First-principles data

* Pd2Te2SeS (space group P3m1, #156): optB88-vdW electronic density of states near the Fermi level (within about 0.4 eV) 0.470 states/eV per atom
* tetragonal chalcocite (dicopper sulfide), (001)-oriented surface, 5.2 Å thin film: HSE CBM depth below vacuum 3.05 eV; vs lab value: Cu2S (P21/c): electron affinity 4.2 eV (p-type)
* Si3C5, sheet: CHGNet 0.3.0 (machine-learned potential) average in-plane Young's modulus of the sheet 94.02 N/m
* WMo2S6 (space group Cm), sheet, 2 layers: r2SCAN+D3(BJ) calculated Eg 1.21 eV
* Al3InO6 (space group R3, #146): SevenNet-l3i5 (machine-learned potential) transverse acoustic velocity vT in polycrystalline form 4.605 km/s, Debye temperature ΘD from the average sound velocity 715.1 K
* Y3In2Al2GaN8 (space group Cm, #8), Zr_Y (site 3 of 3), on 1 of 6 sublattice sites: GGA-PBEsol energy of substitution -0.26 eV
* zinc-blende InSb (space group F-43m): r²SCAN (remark: doubtful: it includes the strain energy of another functional's geometry) ΔEf -0.24 eV/atom; vs lab value: formation enthalpy -31.13 kJ/mol, or -0.1613 eV/atom (298 K)
* SnSiGe2 (space group P-4m2, #115): GGA-PBEsol atomic volume 24.6 A^3/atom
* AgLiCl2 (space group R-3m), (10-10) surface, 5.4 Å film: GGA-PBE (remark: doubtful: it includes the strain energy of another functional's geometry) γ_surf 0.25 J m⁻²
* FeCoB(110) slab (space group Fmmm, #69), 3.6 Å thin film: GGA-PBE net magnetization 1.13 μB per atom
* α-gallium sesquioxide, neutral V_Ga, Ga-rich case, periodic cell with 40 atoms: PBE+D3 (remark: doubtful: it includes the strain energy of another functional's geometry) E_f 8.99 eV
* TaWS3Te (space group P3m1), neutral W interstitial, 24-atom cell: rev-vdW-DF2 maximum change in position of a host atom 3.046 Å
* technetium, (0001) film, about 9 Å thick, with iron in place of the outermost technetium: GGA-PBE net magnetization 1.44 μB per atom
* W4Ge3Si5 (space group Cm, #8): r²SCAN electronic density of states near the Fermi level (within about 0.4 eV) 0.138 states/eV per atom
* CdBe4S3Se2 (space group R3m, #160): GGA-PBEsol atomic volume 17.2 A^3/atom
* CsRbI2, (11-20) film, roughly 11 Å in thickness, corresponding to a {110} face of the cubic parent: revPBE+D3(BJ) CBM depth below vacuum 1.53 eV
* Zn5S2SeTe2 (space group Imm2, #44): PET-OMat-S+D3(BJ) (machine-learned potential) atomic volume 23.4 A^3/atom
* Au3Cd(111) slab (space group Pm-3m, #221), 9.7 Å thin film: MS2 E_vac − EF 4.94 eV
* CaZn2As2 (space group P-3m1, #164): GGA-PBE ΔEf -0.65 eV/atom
* PtNi2(001) slab (space group Immm, #71), 3.9 Å thin film: GGA-PBEsol net magnetization 0.69 μB per atom
* Mo2SeTe3 (space group P3m1, #156), neutral Se_Mo (next to 3 Se and 3 Te), 24-atom simulation cell, with respect to the elemental phases: rVV10 E_f 4.15 eV
* AlInN2 (space group Cm, #8): GGA-PBEsol mean electronic dielectric constant ε∞ 6.090, n∞ (orientational average) 2.468
* MoPt2, (001) film, about 12 Å thick, with silver in place of the outermost platinum: r2SCAN+rVV10 E_vac − EF 4.69 eV
* low-temperature Ni3Sn2(001) slab, 16.4 Å thin film: PW91 electronic density of states near the Fermi level (within about 0.2 eV) 0.694 states/eV per atom
* Sn3GeSSe7 (space group Pm), sheet, 2 layers: MS2 (remark: doubtful) CBM depth below vacuum 5.48 eV
* Ge5Si9 (space group C2, #5), neutral V_Ge (site 2 of 3), Si-rich case, periodic cell with 28 atoms: GGA-PBEsol (remark: doubtful: it includes the strain energy of another functional's geometry) E_f 3.83 eV
* Cs2HI (space group P4/mbm, #127): GGA-PBE crystallographic density Dx 3.662 g/cm³, mean nearest-neighbour distance 3.316 Å, cell length a 9.021 Å, cell length c 4.388 Å, average distance from H to its 4 nearest neighbors 3.087 Å
* InAlTe2 (space group P-6m2, #187): r2SCAN+D3(BJ) ΔEf -0.42 eV/atom
* SnGeTe2Se2, sheet: GGA-PBE E_vac − EF 5.10 eV
* tetragonal indium(II) telluride(101) slab (space group I4/mcm, #140), 11.0 Å thin film: rev-vdW-DF2 (remark: doubtful: it includes the strain energy of another functional's geometry) γ_surf 0.46 J m⁻²
* Bi2Te2Se (space group R-3m, #166), sheet, 2L: PBE+D3(BJ) mean nearest-neighbour distance 3.054 Å, geometric thickness (center to center of the outermost atoms) 17.18 Å, average spacing between neighboring layers 9.942 Å
* 3R-molybdenum(IV) telluride: rev-vdW-DF2 atomic volume 25.7 A^3/atom; vs lab value: MoTe2 (P63/mmc): volume 24.96 Å³/atom (diffraction)